- triclinic Zn12Sn5Si7N24 (3-11) (space group P1): r2SCAN+rVV10 (remark: may be polar) surface energy 2.13 J/m²
- trigonal Al2V4O9 (space group P-3c1): r2SCAN formation energy -2.87 eV per atom
- tetragonal SrCu2O2 (space group I4_1/amd): DD-r2SCANH with spin-orbit coupling calculated band gap 3.53 eV [experiment: band gap 3.3 eV]
- orthorhombic RuP (space group Pnma): r2SCAN shear modulus 101 GPa, Young's modulus 260 GPa
- rhombohedral Ca3Hf5Zr2N10 (10-17) (space group R-3m): r2SCAN surface energy 1.92 J/m²
- cubic ScMg7 (space group P-43m): r2SCAN volume 22.8 Å³ per atom
- hexagonal WRe2Ni9 (space group P6_3/mmc): r2SCAN (remark: the magnetic order is undecided) net magnetic moment 0.00 μB per atom
- Li2ZnSe2 (space group Pmn21), (010) surface: r2SCAN+rVV10 ionization potential 5.06 eV
- hexagonal Nd3MgAlS7 (space group P6_3): r2SCAN volume 22.4 Å³ per atom
- hexagonal ScPt (space group P6_3/mmc): r2SCAN mean energy of a set of vacancies 1.93 eV
- monoclinic Al2V4O13 (space group C2/m): r2SCAN bulk modulus 108 GPa
- monoclinic La2CuScO6 (space group P2_1/c): r2SCAN bulk modulus 161 GPa